Calculated properties

Calculations on rutile SnO₂ (+1.5% biaxial strain in the (110) plane) with LDA yield an average volume per atom of 12.5 Å³ per atom. Measurements on unstrained SnO2 (P42/mnm) find a volume of 11.91 Å³/atom (diffraction).

With MACE-MPA-0 (machine-learned potential), we obtain for ordered Mg₀.₅Zn₀.₅O [P3m1] (+1% biaxial strain in the (0001) plane) an average volume per atom of 12.4 Å³ per atom.

With SevenNet-l3i5+D3(BJ) (machine-learned potential), we obtain for ordered Hf₀.₇₅Zr₀.₂₅O₂ [Pmm2] an average volume per atom of 11.1 Å³ per atom.

With PBEsol, we obtain for Ti2MoN3 [P-3m1] an average volume per atom of 9.5 Å³ per atom.

Calculations on Ga₂Ca [P6/mmm] (started as P-3m1) with PET-MAD-S 1.6 (machine-learned potential) (remark: doubtful: it relaxed to a cell whose proportions differ from the given one's by over 8%) yield an average volume per atom of 22.7 Å³ per atom.

Calculations on half-Heusler FeTaSb with PET-OMat-S (machine-learned potential) yield an average volume per atom of 17.6 Å³ per atom.

With LDA, we obtain for GeO2 [P63/mmc] an average volume per atom of 21.0 Å³ per atom. As measured, GeO2 (P42/mnm) has a volume of 9.23 Å³/atom (diffraction).

Calculations on Co₁₇Ba₅Si₈ [Amm2] with PBE yield an average volume per atom of 15.8 Å³ per atom.